We ran PET-OMat-S (machine-learned potential) on tetragonal Mg1 Rh4 Ti1 Zn2 (#119) and found that its transverse speed of sound in a polycrystal is 2.834 km/s and its elastic Debye temperature is 388.9 K.

We ran PET-OMat-S (machine-learned potential) on orthorhombic Co2 Fe2 Mn3 (#69) and found that its formation energy is 0.06 eV/atom.

When Ni6Pd2Sn3Sb (Pmm2) is calculated with PBEsol+DMFT, the largest lasting moment of a d shell in the paramagnet is 0.074 μB, the largest instantaneous moment of a d shell is 0.978 μB and the mass enhancement of the quasiparticles is 1.340.

In experiments on SiC (6H, P63mc), the hole mass is 1 m_e (p-type, Hall measurements). When 21R-SiC (R3m) (at 6 GPa) is calculated with GFN1-xTB (tight binding), the hole mass (harmonic mean over directions) is 0.897 m_e.

When trigonal Cu1 Rh2 Ti3 (#164) is calculated with BLYP, the density of states within about 0.2 eV of the Fermi level is 1.128 states/eV per atom.

We ran LDA on Mg3Pb3Se5Te (P3m1) and found that its theoretical smallest direct gap is 1.248 eV.

We ran HSE06 on tetragonal ordered Ga0.2Al0.8N (#87) (-4.5% uniaxial strain parallel to [100]) and found that its volume is 8.3 Å³/atom.

Experiment gives C4H12CuN2O4 (P21/c) at ambient pressure a volume of 8.71 Å³/atom (295 K, diffraction). We ran rVV10 on C4H12CuN2O4 (P21/c) (at 2 GPa) and found that its volume is 7.7 Å³/atom.

When tetragonal K3 Nb1 O4 (#121) is calculated with HSE06, the elastic constant C33 is 43.79 GPa, the elastic constant C44 is 15.61 GPa, the Poisson's ratio (Hill average) is 0.346, the longitudinal speed of sound in a polycrystal is 4.372 km/s, the transverse speed of sound in a polycrystal is 2.123 km/s and the elastic Debye temperature is 253.8 K.

When C4H3N3 (Pc) (+1.5% uniaxial strain along [001]) is calculated with HSE06+D3, the theoretical smallest direct gap is 5.650 eV, the energy relative to the unstrained cell is 0.357 meV/atom and the uniaxial stress, positive in tension is 0.739 GPa.

When MgZrS2 (P63/mmc) is calculated with WC, the hole mass (harmonic mean over directions) is 0.400 m_e.

We ran r²SCAN on orthorhombic Co3 Fe3 Pt2 (#25) and found that its magnetic moment is 1.83 μB/atom.

When orthorhombic Co1 Ni1 Si1 (#62) (pressure: 10 GPa) is calculated with vdW-DF-C09, the density of states within about 0.4 eV of the Fermi level is 0.749 states/eV per atom.

We ran r²SCAN on tetragonal As1 Ca1 Cu1 (#129) and found that its density is 5.078 g/cm³, its mean distance to the nearest neighbour is 2.708 Å, its lattice constant a is 4.166 Å, its lattice constant c is 6.729 Å and its shortest distance from Cu to another atom is 2.570 Å.

We ran PET-OMat-S (machine-learned potential) on Rh2Ir4In7Sn (Pm) and found that its volume is 21.1 Å³/atom.

We ran SevenNet-0 (machine-learned potential) on tetragonal Cr1 N1 Ru2 Zn1 (#123) and found that its shear modulus (Hill average) is 37.90 GPa, its Young's modulus (Hill average) is 109.0 GPa, its elastic constant C11 is 411.7 GPa, its elastic constant C12 is 236.3 GPa, its elastic constant C13 is 244.3 GPa and its elastic constant C33 is 356.0 GPa.